DFT results

| Formula | Space group | Case | Method | Remark | Result | experiment |
|---|---|---|---|---|---|---|
| InB3Sb4 | Cm | - | PBEsol | - | volume per atom 21.3 Å³ per atom | - |
| Ba3SeTe2 | Immm | - | r2SCAN | - | volume per atom 41.6 Å³ per atom | - |
| AuCaSrBa2 | P4/mmm | - | r2SCAN | - | intrinsic resistivity at 300 K 39.6 uOhm cm | - |
| Al6N5P | P31m | - | PET-MAD-S 1.6+D3(BJ) (machine-learned potential) | without LO-TO splitting | ω_max(Γ) 740 cm-1 | - |
| V2Ru | I4/mmm | - | LDA | - | Debye temperature from elastic constants 520.0 K | - |
| Ti4GaO2S | P-6m2 | - | r2SCAN | - | near-Fermi-level density of states (DOS, window half-width ≈ 0.2 eV) 0.661 states/eV per atom | - |
| Cd2Ca7SrBa2 | I4mm | - | r2SCAN+SOC | - | formation energy -0.10 eV per atom | - |
| Ir2HfSc | I4/mmm | - | PET-OMat-S (machine-learned potential) | - | Voigt–Reuss–Hill shear modulus 73.20 GPa; VRH-averaged elastic modulus E 194.0 GPa; elastic tensor component C11 271.7 GPa; elastic tensor component C12 136.3 GPa; elastic tensor component C13 142.1 GPa; elastic tensor component C33 277.8 GPa | - |
| AgW5 | Cmmm | +2% biaxial strain in the (001) plane | HSE06 | - | theoretical energy gap 0.00 eV | - |
| Nb3N5 | Cmcm | - | HSE06 | - | theoretical energy gap 1.74 eV | - |
| Cd4Mg2Se5Te | P3m1 | at 0.5 GPa | SevenNet-0 (machine-learned potential) | without LO-TO splitting | ω_max(Γ) 259 cm-1 | - |
| ZnMgSe2 | P-4m2 | - | SOGGA | - | volume per atom 24.0 Å³ per atom | - |
| YCaB4 | P6/mmm | - | HSEsol+SOC | - | near-Fermi-level density of states (DOS, window half-width ≈ 0.2 eV) 0.173 states/eV per atom | - |
| ZrTi2S4Se2 | P3m1 | - | rVV10 | - | volume per atom 21.7 Å³ per atom | - |
| PdTiBa2O6 | Fm-3m | - | PET-OMat-S+D3(BJ) (machine-learned potential) | - | aggregate compressional wave velocity VP 6.322 km/s; vt (polycrystal) 3.643 km/s; Debye temperature from elastic constants 512.1 K | - |
| SiO2 | R32 | at 5 GPa | OFR2 | - | volume per atom 14.6 Å³ per atom | SiO2 (P3221) at ambient pressure: volume = 12.58 Å³/atom (298 K, diffraction) |
| In2Sc3Lu2N7 | R3m | - | r2SCAN+D3(BJ)+SOC | doubtful: it includes the strain energy of another functional's geometry | formation energy -1.56 eV per atom | - |
| Ga2In2As3Sb | P3m1 | -0.8% uniaxial strain along [1-100] | PET-OMAD-S (machine-learned potential) | without LO-TO splitting | ω_max(Γ) 241 cm-1 | - |
| NbScO4 | P2_1/c | - | WC | - | theoretical energy gap 2.13 eV | NbScO4 (monoclinic wolframite-type, P2/c): band gap = 4.8 eV (powder, UV-vis diffuse reflectance) |
| Zn3BeS4 | P-43m | - | r2SCAN | - | volume per atom 18.2 Å³ per atom | - |
| MoRh2Zn | P4/mmm | - | AM05 | without LO-TO splitting | ω_max(Γ) 251 cm-1 | - |
| AlGa2Tl2Sb5 | R3m | - | PBEsol | - | formation energy 0.03 eV per atom | - |
| Bi6La3SbAs2 | C2/m | +0.5% biaxial strain in the (010) plane | MVS | - | near-Fermi-level density of states (DOS, window half-width ≈ 0.4 eV) 0.549 states/eV per atom | - |
| PbCdSn2Se4 | Pmmm | - | PET-MAD-S 1.6 (machine-learned potential) | - | formation energy -0.54 eV per atom | - |
| CdMgSeTe | Cc | - | PBEsol | - | Debye temperature from elastic constants 184.0 K | - |
| AlGa2In2As3P2 | Cm | - | DD-RSH-CAM | - | theoretical energy gap 1.47 eV | - |
| Rb4ClBr3 | Pm-3m | - | r2SCAN+SOC | - | directional harmonic mean hole mass ⟨1/mh*⟩⁻¹ 1.503 m_0 | - |
| V2TiScP2 | I4mm | - | PBEsol | - | elastic tensor component C33 338.9 GPa; elastic tensor component C44 99.91 GPa; VRH Poisson's ratio 0.256; aggregate compressional wave velocity VP 7.714 km/s; vt (polycrystal) 4.416 km/s; Debye temperature from elastic constants 605.1 K | - |
| Bi4Sb2S3 | P-3m1 | - | rVV10 | - | theoretical direct band gap 0.570 eV | - |
| MgCaSe2 | R-3m | - | PBEsol | - | formation energy -1.64 eV per atom | - |
| SiBr2Cl | C2/m | at 1.5 GPa | evGW@r2SCAN | - | theoretical direct band gap 7.468 eV | - |
| ZnCu2SiS2Se2 | C2 | - | HSE06 | - | volume per atom 19.8 Å³ per atom | - |